DFT results

When Ni5S8 in C2/m ((001)-plane biaxial strain: -2%) is calculated with PBEsol, the near-Fermi-level density of states (DOS, window half-width ≈ 0.4 eV) is 0.573 states/eV per atom. When CGe7Sn8 in F-43m is calculated with RPBE, the near-Fermi-level density of states (DOS, window half-width ≈ 0.4 eV) is 0.143 states/eV per atom. When L12 MnPt3 (AFM, alternating (110) planes) is calculated with PBEsol, the near-Fermi-level density of states (DOS, window half-width ≈ 0.4 eV) is 0.872 states/eV per atom and the maximum local spin moment is 3.773 Bohr magnetons. As measured, MnPt3 (Pm-3m) has an ordered moment of 3.6 μB (for Mn, 77 K, neutron diffraction with magnetization). When NbW3O8 in Cmmm (+4.5% uniaxial strain along [001]) is calculated with vdW-DF-cx (remark: doubtful: the cells may differ in a second way, such as a distortion that only some of them made, so their differences needn't come from the stated change), the near-Fermi-level density of states (DOS, window half-width ≈ 0.4 eV) is 0.410 states/eV per atom. When PdSe2 in Pa-3 is calculated with SCAN, the near-Fermi-level density of states (DOS, window half-width ≈ 0.4 eV) is 0.556 states/eV per atom. We ran rVV10 on Cd3O8Sn5 in P4mm and found that its near-Fermi-level density of states (DOS, window half-width ≈ 0.4 eV) is 0.325 states/eV per atom. We ran WC on Hf5N6Ti in P-3m1 and found that its near-Fermi-level density of states (DOS, window half-width ≈ 0.4 eV) is 0.318 states/eV per atom. We ran r2SCAN on O4TiV in Pc ([001], [010] shear strain component = +3.38%) and found that its near-Fermi-level density of states (DOS, window half-width ≈ 0.4 eV) is 0.291 states/eV per atom, its spin polarisation near the Fermi level is 99.46 % and its maximum local spin moment is 1.093 Bohr magnetons. We ran PBEsol on NbVO4 in I41md (on the lattice of TiVO4) and found that its near-Fermi-level density of states (DOS, window half-width ≈ 0.4 eV) is 0.409 states/eV per atom, its spin polarisation near the Fermi level is 59.14 % and its maximum local spin moment is 1.541 Bohr magnetons. We ran LDA on HfZr2N3 in C2/m (-3% uniaxial strain along [001]) and found that its near-Fermi-level density of states (DOS, window half-width ≈ 0.4 eV) is 0.314 states/eV per atom. We ran PBEsol on ordered SnS1.25Te0.25Se0.5 in Cm and found that its near-Fermi-level density of states (DOS, window half-width ≈ 0.4 eV) is 0.168 states/eV per atom. We ran PBEsol on FeMnPt2 in Pmmm and found that its near-Fermi-level density of states (DOS, window half-width ≈ 0.4 eV) is 0.685 states/eV per atom and its maximum local spin moment is 3.392 Bohr magnetons. When Se6Te2V3Zr in Pm (at the lattice parameters of Hf3ZrSe6Te2) is calculated with LDA, the near-Fermi-level density of states (DOS, window half-width ≈ 0.4 eV) is 0.748 states/eV per atom, the spin polarisation near the Fermi level is 57.87 % and the maximum local spin moment is 1.352 Bohr magnetons. We ran PW91 on Co8MoNbTa2 in P3m1 ((0001)-plane biaxial strain: +2.4%) and found that its near-Fermi-level density of states (DOS, window half-width ≈ 0.4 eV) is 1.494 states/eV per atom, its spin polarisation near the Fermi level is -11.95 % and its maximum local spin moment is 1.263 Bohr magnetons. When Hf3Nb2O10 in I4/mmm is calculated with r2SCAN+rVV10 (remark: doubtful: the average over energy may be far from the value at the Fermi level itself, and can even change the other way), the near-Fermi-level density of states (DOS, window half-width ≈ 0.4 eV) is 0.544 states/eV per atom. We ran PBEsol on AuInMn2 in P4/mmm and found that its near-Fermi-level density of states (DOS, window half-width ≈ 0.4 eV) is 0.562 states/eV per atom and its maximum local spin moment is 3.414 Bohr magnetons. When Co4NbTi in Pmma ((010)-plane biaxial strain: +0.8%) is calculated with PBE, the near-Fermi-level density of states (DOS, window half-width ≈ 0.4 eV) is 1.471 states/eV per atom, the spin polarisation near the Fermi level is -8.31 % and the maximum local spin moment is 0.314 Bohr magnetons. We ran LDA on S8Sn3V in P2/m and found that its near-Fermi-level density of states (DOS, window half-width ≈ 0.4 eV) is 0.348 states/eV per atom, its spin polarisation near the Fermi level is 37.34 % and its maximum local spin moment is 0.692 Bohr magnetons. We ran PBE on ordered IrNiGe0.75Si1.25 in Pm ([100], [001] shear strain component = +3.6%) and found that its near-Fermi-level density of states (DOS, window half-width ≈ 0.4 eV) is 0.340 states/eV per atom. When HfN6Nb5 in R32 is calculated with PW91, the near-Fermi-level density of states (DOS, window half-width ≈ 0.4 eV) is 0.284 states/eV per atom. We ran PBEsol on MnFe2Ni9 in P-3m1 (+1.5% uniaxial strain along [1-100]) and found that its near-Fermi-level density of states (DOS, window half-width ≈ 0.4 eV) is 0.845 states/eV per atom, its spin polarisation near the Fermi level is -35.38 %, its maximum local spin moment is 3.195 Bohr magnetons, its strain energy is 2.147 meV atom⁻¹ and its σ (uniaxial, tension positive) is 4.248 GPa. When C5Ge3Si4Sn4 in P3m1 (at a pressure of 3 GPa) is calculated with LDA, the near-Fermi-level density of states (DOS, window half-width ≈ 0.4 eV) is 0.162 states/eV per atom. When Ni3PdSi8 in Cmmm is calculated with PBE, the near-Fermi-level density of states (DOS, window half-width ≈ 0.4 eV) is 0.310 states/eV per atom. When ZrTi2N3 in C2/m is calculated with TPSS, the near-Fermi-level density of states (DOS, window half-width ≈ 0.4 eV) is 0.397 states/eV per atom. We ran PBE on CCa2Hg2Te in P-6 and found that its near-Fermi-level density of states (DOS, window half-width ≈ 0.4 eV) is 0.323 states/eV per atom. We ran PBEsol on CoMn6Pt5 in Pmmm and found that its near-Fermi-level density of states (DOS, window half-width ≈ 0.4 eV) is 0.593 states/eV per atom, its spin polarisation near the Fermi level is 1.91 % and its maximum local spin moment is 3.773 Bohr magnetons. When Ti3VO8 in C222 is calculated with PBEsol+U (remark: doubtful), the near-Fermi-level density of states (DOS, window half-width ≈ 0.4 eV) is 0.194 states/eV per atom and the spin polarisation near the Fermi level is 99.96 %. We ran PBE on Sr2Ag5Zn5 in P6mm (+1.5% biaxial strain in the (0001) plane, other dimensions held) (remark: doubtful) and found that its near-Fermi-level density of states (DOS, window half-width ≈ 0.4 eV) is 0.480 states/eV per atom and its strain energy is 3.073 meV atom⁻¹. When PtSSe in P3m1 (P3m1 site ordering, fraction of unlike pairs = 40%) is calculated with PBE+D3(BJ), the near-Fermi-level density of states (DOS, window half-width ≈ 0.4 eV) is 0.201 states/eV per atom and the configurational energy relative to the ordered P3m1 structure containing 60% unlike pairs is 3.925 meV atom⁻¹. When MgCo6Ge6 in P6/mmm is calculated with rSCAN, the near-Fermi-level density of states (DOS, window half-width ≈ 0.4 eV) is 0.487 states/eV per atom. We ran r2SCAN on AsGa2N in Cm ((001)-plane biaxial strain: +1%) and found that its near-Fermi-level density of states (DOS, window half-width ≈ 0.4 eV) is 0.052 states/eV per atom, its strain energy is 1.860 meV atom⁻¹ and its average in-plane stress (tensile positive) is 1.850 GPa. We ran r2SCAN on Hf5N6Zr in P-6m2 and found that its near-Fermi-level density of states (DOS, window half-width ≈ 0.4 eV) is 0.233 states/eV per atom.